## AgTeSe4 [P2/c]
DFT-PBEsol results
cell length a: 4.883 angstrom
unit-cell parameter b: 7.855 angstrom
unit-cell parameter c: 8.783 angstrom
calculated density: 5.778 g/cm^3
mean nearest-neighbour (NN) spacing: 2.534 angstrom
lattice angle β of the conventional cell: 109.8 degrees

## CuAg9(101) surface [P4/m, #83], film thickness 6.8 Å
DFT-HSE06 results
remark: doubtful
electron work function: 4.04 eV

## Ba2BiNbO6 [R3]
DFT-HSE06 results
calculated largest Eg near the Fermi energy: 3.985 eV
calculated gap between the highest occupied and lowest unoccupied levels: 3.985 eV
expt.: Ba2BiNbO6 (double perovskite, R-3): band gap 2.8 eV (film, 300 K, UV-vis-NIR absorption)

## NiSrF4 [Cmc2_1, #36]
r2SCAN+rVV10 results
remark: not the ground state
maximum site-projected spin moment: 1.762 μ_B

## Ga4WCrTi4 [P4/m, #83]
TM results
volume: 15.5 Å3/atom

## Ge11Si [C2], As substituting for Ge (site 1 of 6), 1 in 44
DFT-r2SCAN results
calculated largest Eg near the Fermi energy: 0.347 eV
calculated gap between the highest occupied and lowest unoccupied levels: 0.000 eV

## PtZnIn, (110) film, about 11 Å thick, with Sn for the outermost In
HISS results
electron work function: 4.51 eV

## Rh3Zn2Al [Cmmm], (010) surface, 12.6 Å film
DFT-HSE06 results
electron work function: 4.82 eV

## HfTa2MoC3 [R3m], (11-20) surface, 7.8 Å film
DFT-HSE06 results
remark: doubtful: it includes the strain energy of another functional's geometry
surface energy γ: 3.58 J/m2

## CoNiCu2 [P3m1]
DFT-r2SCAN results
remark: without LO-TO splitting
highest phonon wavenumber at q = 0 (without LO–TO splitting): 284 1/cm

## InAu2Mg4 [R-3m, #166]
MACE-MPA-0 (machine-learned potential) results
modulus of rigidity (Hill average): 17.27 GPa
Young's modulus (Voigt–Reuss–Hill average): 46.01 GPa
stiffness matrix element C11: 82.39 GPa
stiffness matrix element C12: 48.68 GPa
stiffness matrix element C13: 25.95 GPa
stiffness matrix element C33: 58.93 GPa

## AlGa3BAs5 [Cm, #8]
mBEEF results
remark: doubtful: it includes the strain energy of another functional's geometry
ΔEf: -0.32 eV per atom

## Ag4Au3Mg2 [C2/m, #12]
DFT-HSE06 results
remark: doubtful: it includes the strain energy of another functional's geometry
ΔEf: -0.27 eV per atom

## TaHfS2Se2 [P3m1, #156], point defect Cl_{S} (next to 3 Hf), substituted fraction x = 1/8
r2SCAN+D3(BJ) results
ΔE_sub: 0.11 eV

## H4MnPO5F [P-1, #2], neutral point defect V_{H} (site 2 of 4), 24-atom simulation cell
HSE06+SOC results
calculated gap between the highest occupied and lowest unoccupied levels: 2.415 eV
total magnetic moment per cell: 8.998 μ_B
maximum site-projected spin moment: 4.624 μ_B
maximum absolute site-resolved orbital moment m_orb: 0.001 μ_B

## Sr5As3 [P6_3/mcm, #193], point defect Ca_{Sr} (3-fold site), substituted fraction x = 1/20
DFT-r2SCAN results
cell length a: 8.986 angstrom
unit-cell parameter c: 7.287 angstrom
mean distance between the dopant and its 3 nearest neighbours: 3.038 angstrom
volumetric strain based on volume per atom: -0.743 %

## Mo5VTi2 [I4/mmm, #139], neutral point defect Mo_{V}, 32-atom simulation cell
DFT-HSE06 results
N(E) within ~0.4 eV of EF: 0.843 states/eV per atom

## WC-type TaN, point defect Ti_{Ta}, substituted fraction x = 1/18
HSE12s results
N(E) within ~0.4 eV of EF: 0.173 states/eV per atom

## Ta4Co7RuAl4 [P-43m]
PET-OMat-S (machine-learned potential) results
volume: 13.4 Å3/atom

## Hf3GeO8 [I-42m], Sc substituting for Hf (8-fold site), 1 in 12
DFT-r2SCAN results
remark: doubtful: the moment doesn't fit the electron count, so bands are partly filled on this k-mesh
total magnetic moment per cell: 0.870 μ_B
maximum site-projected spin moment: 0.066 μ_B

## K2Li3Br5 [C2/m], (010) surface, 8.4 Å film
HISS results
calculated Eg^dir: 5.852 eV

## spinel ZnGa2O4 [Fd-3m], B replacing Zn, 1 of 8 replaced
DFT-HSE06 results
calculated largest Eg near the Fermi energy: 4.123 eV
calculated gap between the highest occupied and lowest unoccupied levels: 0.000 eV

## BiLa2SbTe2 [P-4m2, #115]
r2SCAN+rVV10 results
calculated gap between the highest occupied and lowest unoccupied levels: 0.000 eV

## Hf6TiN7 [R-3m], Zr substituting for Hf (site 1 of 3), 16.7% Zr
DFT-PBEsol results
N(E) within ~0.4 eV of EF: 0.318 states/eV per atom

## Pd8BaP2 [C2/m, #12], neutral point defect V_{P}, 33-atom simulation cell
r2SCAN+SOC results
N(E) within ~0.4 eV of EF: 0.489 states/eV per atom

## Sn2Ir2Ce(100) surface [P4/nmm, #129], film thickness 8.8 Å
TASK results
remark: doubtful
electron work function: 3.90 eV

## Zn2SrF6(010) surface [C2/m, #12], film thickness 6.0 Å
PET-MAD-S 1.6 (machine-learned potential) results
surface energy γ: 0.53 J/m2

## Ca5Ge3O11 [P-1, #2], point defect P_{O} (site 4 of 11), substituted fraction x = 1/22
GW (G0W0 from r2SCAN) results
calculated gap between the highest occupied and lowest unoccupied levels: 2.658 eV

## Na3MgHP2O8 [P-1], Si substituting for P, 1 in 6
MACE-MPA-0 (machine-learned potential) results
ΔE_sub: 0.56 eV

## ScZr3Pd12 [P4/mmm], In substituting for Pd (site 4 of 5), 1 in 24
PET-OMat-S (machine-learned potential) results
ΔE_sub: 1.22 eV

## La2Zn3Al6 [P31m], Zr substituting for La, 1 in 6
DFT-r2SCAN results
ΔE_sub: 1.37 eV

## Nb4AuSiC2 [P-6m2], P substituting for C, 1 in 8
PET-OMAD-S (machine-learned potential) results
ΔE_sub: 0.94 eV